Simulation summary

At the GGA-PBEsol level, tetragonal AsMg$_2$Na$_2$Sb (No. 99) shows a θ$_D$ from elastic constants of 269.7 K. At the HSE level, tetragonal Hf$_4$PdPt (No. 123) (+2.4% uniaxial strain along [001], other dimensions held) shows a calculated electronic band gap of 0.0 eV. At the r²SCAN level, tetragonal GeHf$_2$Nb$_2$Si (No. 99) shows a mass density of 9.983 g/cc, an average distance from each atom to its closest neighbor of 2.657 Å, a lattice parameter along the a axis of 3.790 Å, a unit cell dimension c of 7.451 Å and an average nearest-neighbor distance at the 8-coordinate Hf site of 2.742 Å. According to r²SCAN, AgSb3S6 (P-1) (on the lattice of AgBi3S6) (remark: without LO-TO splitting) has a highest-frequency Γ mode without LO–TO splitting of 307 cm-1. At the SCAN0 level, monoclinic Mo$_3$S$_3$Se$_2$Te (No. 8) (+1.5% biaxial strain in the (001) plane, other dimensions held) shows a calculated electronic band gap of 1.9 eV. According to r²SCAN, orthorhombic NbO$_4$Tl$_3$ (No. 44) has a mean atomic volume of 21 Å³ per atom. According to r²SCANh+SOC, AlInGaBAs4 (Pm) has a mean atomic volume of 21 Å³ per atom. At the GGA-PBEsol level, wurtzite BP (No. 186) (-0.8% uniaxial strain along [0001]) shows a lowest q = 0 optical phonon frequency ν$_{opt}$ (minus sign if imaginary) of 207.0 cm-1, a mean κ$_{lat}$ (T = 300 K) of 467.3 W m⁻¹ K⁻¹, a phonon thermal conductivity perpendicular to the c-axis at room temperature of 493.8 W m⁻¹ K⁻¹, a lattice contribution to the c-axis thermal conductivity at room temperature of 414.4 W m⁻¹ K⁻¹ and a Tr(κ$_L$)/3 at room temperature with zero isotopic mass variance of 511.3 W m⁻¹ K⁻¹. When unstrained BP (F-43m) is measured, the thermal conductivity is 540 W/(m K) and the thermal conductivity is 490 W/(m K). When unstrained BP (zincblende, F-43m) is measured, the thermal conductivity is 4.6 W/(cm K). According to HSE, Y2PtP (Amm2) (on the lattice of Ca2PtP) has a calculated electronic band gap of 0.0 eV. At the HSE level, MnP-type PW (No. 62) (+4.5% biaxial strain in the (001) plane) (remark: without LO-TO splitting) shows a highest-frequency Γ mode without LO–TO splitting of 416 cm-1. At the HSE level, monoclinic GeO (No. 11) shows a calculated electronic band gap of 2.8 eV. According to r²SCAN, Mg5ZnO6 (P31m) has a calculated electronic band gap of 3.7 eV. At the PET-MAD-S 1.6+D3(BJ) (machine-learned potential) level, tetragonal AuGaTe$_2$ (No. 122) shows a mean atomic volume of 30 Å³ per atom. According to PET-OMat-S+D3(BJ) (machine-learned potential), rhombohedral Al$_5$Ga$_2$P$_7$ (No. 160) has an incompressibility of 86 GPa. According to GGA-PBEsol, In3AlSb3As (Cm) (remark: without LO-TO splitting) has a highest-frequency Γ mode without LO–TO splitting of 318 cm-1. At the MS-B86bl level, trigonal AsGaIn$_2$N$_2$ (No. 156) shows a formation enthalpy of 0.1 eV/atom. According to r²SCAN+D3(BJ), monoclinic ClSbSe (No. 12) (+3% biaxial strain in the (100) plane) has a lowest q = 0 optical phonon frequency ν$_{opt}$ (minus sign if imaginary) of -52.98 cm-1. According to SevenNet-0 (machine-learned potential), orthorhombic C$_4$TiV$_2$W (No. 25) has a formation enthalpy of -0.4 eV/atom. According to PET-OMAD-S (machine-learned potential), orthorhombic In$_5$P$_4$Sb (No. 44) has a formation enthalpy of -0.2 eV/atom. According to DFT-LDA, cubic Au$_3$Te$_4$V (No. 215) has a hole effective mass (harmonic mean over directions) of 0.257 m_0, a shear modulus (VRH average) of 15.42 GPa, a VRH Young's modulus of 39.77 GPa, a C$_{11}$ of 53.39 GPa and a C$_{12}$ of 20.60 GPa. According to r²SCAN, Rb2NaLiTe2 (P-4m2) has a formation enthalpy of -1.2 eV/atom. According to r²SCAN, rhombohedral Ge$_4$Si$_3$Zr (No. 160) (remark: without LO-TO splitting) has a highest-frequency Γ mode without LO–TO splitting of 394 cm-1. At the r²SCAN level, La3AlO (Pm-3m) shows a lattice parameter along the a axis of 5.035 Å, a mass density of 5.981 g/cc and an average distance from each atom to its closest neighbor of 2.726 Å. Experiment gives La3AlO (Pm-3m) a = 5.032 Å (X-ray powder diffraction). According to PET-OMat-S (machine-learned potential), cubic Pb$_7$S$_8$Sn (No. 225) has an incompressibility of 51 GPa. According to MACE-MPA-0 (machine-learned potential), monoclinic Cr$_3$Rb$_3$S$_5$Se (No. 8) has a transverse acoustic velocity v$_T$ in polycrystalline form of 2.696 km s⁻¹ and a θ$_D$ from elastic constants of 316.3 K. At the GGA-PBEsol level, rhombohedral IPRb$_4$ (No. 166) shows a lowest q = 0 optical phonon frequency ν$_{opt}$ (minus sign if imaginary) of 33.76 cm-1. At the GGA-PBEsol level, Al6GaP4As3 (R3m) shows a mean atomic volume of 21 Å³ per atom. At the GGA-PBEsol level, rhombohedral CdZn$_3$ (No. 166) shows a Drude plasma energy ħω_p averaged over directions of 10.39 eV, a ħω_p,ab of 11.10 eV, a free-carrier plasma energy in the c direction of 8.805 eV, a ⟨ρλ⟩ (orientational average) of 6.960 10⁻¹⁶ Ω m², a ρλ perpendicular to the c-axis of 6.122 10⁻¹⁶ Ω m² and a ρ$_{0λ}$ along c of 9.583 10⁻¹⁶ Ω m². According to GGA-PBEsol, triclinic BiNb$_2$O$_8$Sb (No. 2) (remark: doubtful) has a hole effective mass (harmonic mean over directions) of 1.860 m_0. At the MS2 level, cubic BaHgRbSb (No. 216) shows a mean atomic volume of 37 Å³ per atom. At the HSEsol level, monoclinic CN$_2$TaW$_2$ (No. 8) shows a mean atomic volume of 10 Å³ per atom. At the r²SCAN level, orthorhombic BiInO$_3$ (No. 33) (+2.4% biaxial strain in the (001) plane, other dimensions held) (remark: doubtful: two programs disagree under PBEsol) shows a longest In bond length in the first coordination shell of 2.295 Å.